crystal  space group  case  theory  remark  result  experimental value
SiGe  P1  -  GFN1-xTB (tight binding)  -  average volume per atom 21.1 Å³/atom  -
GaAlN2  P3m1  (11-20) surface, 6.3 Å film  PBEsol  -  E_vac − E_VBM 5.91 eV  -
Ga₂AlAs₂Sb  Pmn2₁  -  PET-OMAD-S (machine-learned potential)  -  ΔEf -0.26 eV per atom  -
GaAlO3  R32  Pb substituting for Al, 1 in 8  MACE-MPA-0 (machine-learned potential)  -  substitution energy E_sub 7.29 eV  -
Bi₂Sb₄TeSe₈  -  sheet  PET-OMAD-S (machine-learned potential)  -  enthalpy of mixing from the two-dimensional end members Bi₂Sb₄Te₉ and Bi₂Sb₄Se₉ of the same structure type 14.15 meV atom⁻¹  -
SiO₂ (silicon(IV) oxide)  I4̄  -  TPSS  -  theoretical widest gap in the density of states around EF 6.121 eV; theoretical highest occupied to lowest unoccupied eigenvalue gap 6.121 eV  SiO2 (quartz, P3121): band gap = 9.0 eV (approximate)
In₃AsSb₂  Cm  substitutional Te impurity at the Sb site (Te(Sb)), under +2.25% of biaxial strain in the (001) plane, 1 in 10  PBE  -  theoretical highest occupied to lowest unoccupied eigenvalue gap 0.000 eV  -
ilmenite-type MnNiO₃  -  substitutional Mg impurity at the Mn site (Mg(Mn)), 25% Mg  HSE06  not the ground state  theoretical widest gap in the density of states around EF 1.143 eV; theoretical highest occupied to lowest unoccupied eigenvalue gap 0.412 eV; total spin magnetic moment of the cell 15 Bohr magnetons; max. atomic spin moment ms 3.183 Bohr magnetons  MnNiO3 (rhombohedral, R-3): band gap = 2.2 eV (nanostructure, UV-visible absorption)
Co₃Pd  Pmmm  (1 1 0) facet, 4.1 Å film  PBE  -  vacuum work function 4.85 eV  -
HfNbS₄  P2/m  sheet, 1 layer  LDA  -  mean density of states in a window of roughly ±0.2 eV centred on EF 0.411 states/eV per atom  -
W₄S₃Se₅  P3m1  substitutional Bi impurity at the Se site (Bi(Se)) (site 3 of 5), 1 in 15  rev-vdW-DF2  doubtful: the moment doesn't fit the electron count, so bands are partly filled on this k-mesh  total spin magnetic moment of the cell 0.625 Bohr magnetons; max. atomic spin moment ms 0.106 Bohr magnetons  -
In₆Ga₄P₆SbAs₃  Pm  -  PBE  -  As–neighbour distance averaged over the 4 closest atoms 2.593 Å; Sb–neighbour distance averaged over the 4 closest atoms 2.650 Å  -
TiSnS2Se2  P3m1  neutral Se vacancy (next to 3 Ti), 24-atom cell  r2SCAN+D3(BJ)  -  average outward relaxation of the first-neighbor shell around the defect 0.257 Å; greatest distance moved by any host atom 0.288 Å  -
Sc3Al  P63/mmc  -  LDA  -  mean density of states in a window of roughly ±0.2 eV centred on EF 1.599 states/eV per atom  -
HfTiSn₂O₈  Imm2  -  r2SCAN  -  Sn–neighbour distance averaged over the 6 closest atoms 2.067 Å  -
HfNi2Si2  I4/mmm  (100) surface, 9.3 Å film  PBE  -  vacuum work function 4.64 eV  -